First-principles data

| crystal | space group | observed | method | remark | average volume per atom [Å³ per atom] |
|---|---|---|---|---|---|
| La8Ag2Al | C2/m | - | DFT (PBEsol) | - | 29.9 |
| orthorhombic NbTiSr2B8 | #71 | - | DFT (PBEsol) | - | 10.8 |
| trigonal VNb2TaC2 | #156 | - | DFT (PBEsol) | - | 13.0 |
| tetragonal Ru3WGe2 | #123 | - | PET-OMat-S (machine-learned potential) | - | 14.3 |
| hexagonal AlPtU | #189 | - | DFT (PBEsol) | - | 18.8 |
| orthorhombic ordered Cd0.25Hg0.75S0.5Se0.25Te0.25 | #38 | - | r2SCAN meta-GGA | - | 29.1 |
| trigonal Hf9Mg2CaN3 | #164 | - | DFT (PBEsol) | - | 17.8 |
| monoclinic HgMnCa4O6 | #12 | - | r2SCAN+rVV10 | - | 13.2 |
| tetragonal Ca4Sr3 | #139 | - | PET-MAD-S 1.6 (machine-learned potential) | doubtful: it relaxed to a cell whose proportions differ from the given one's by over 8% | 48.2 |
| tetragonal RhNiMo2Ti4 | #123 | - | r2SCAN meta-GGA | - | 14.7 |
| tetragonal Ga4Cd3PtSr2 | #115 | - | HSE06 hybrid DFT | - | 23.2 |
| Sr2RuH6 | Fm-3m | volume 12.19 Å³/atom (diffraction) | rMS-RPBEl | - | 12.6 |
| tetragonal Al4Nb2Hf | #139 | - | BEEF-vdW | - | 17.5 |
| δ-CuTi | #123 | volume 14.08 Å³/atom (diffraction) | OFR2 | - | 13.9 |
| tetragonal GaIn2Rh4Ti | #123 | - | DFT (PBEsol) | - | 15.1 |
| monoclinic Ti3Zr2Ge4 | #14 | - | DFT (PBEsol) | - | 16.6 |
| La4SeS3 | Pm-3m | - | r2SCAN+D3(BJ)-ATM | - | 26.0 |
| tetragonal Co4Ir3 | #139 | - | r2SCAN meta-GGA | - | 12.5 |
| rhombohedral ZnCu2AuY4 | #166 | - | DFT (PBEsol) | - | 21.2 |
| NaCl-type cupric oxide | - | CuO (C2/c): volume 10.13 Å³/atom (diffraction) | r2SCAN-L | - | 9.4 |
| tetragonal NiWV2 | #123 | - | HSE06 hybrid DFT | - | 13.1 |
| orthorhombic Nb3Sc6LiNa2N12 | #42 | - | MACE-MPA-0 (machine-learned potential) | - | 11.5 |
| CoCuAl2 | Cmme | - | r2SCAN+rVV10 | - | 12.1 |
| tetragonal Ru3MoSi2 | #123 | - | PET-OMAD-S (machine-learned potential) | - | 12.9 |